Simulation summary

When defect chalcopyrite Al$_{2}$ZnSe$_{4}$ is calculated with HSE06 hybrid DFT, the theoretical smallest valence-to-conduction band separation at the same k-point is 3.30 eV, the theoretical band gap including spin-orbit coupling is 3.17 eV and the theoretical minimum direct band gap with spin-orbit coupling is 3.17 eV. Experimentally, it has a band gap of 3.52 eV (at 13 K, by optical spectroscopy, on a single crystal) and a band gap of 3.68 eV (single crystal, 10 K, direct, from A exciton series limit, E||c, excitonic reflection spectra).
We ran HSE06 hybrid DFT on Na2CaHfH8 [I-4] and found that its theoretical smallest valence-to-conduction band separation at the same k-point is 4.11 eV, its theoretical band gap including spin-orbit coupling is 3.48 eV and its theoretical minimum direct band gap with spin-orbit coupling is 4.10 eV.